Calculated properties

## YAlO3 [Pnma]
LAK results
volume: 10.4 Å³/atom
measured: YAlO3 (P63/mmc): volume 12.34 Å³/atom (diffraction)

## monoclinic TlCr₅Se₈ [C2/m, no. 12]
PBE0 results
spin moment of Cr: 3.02 μB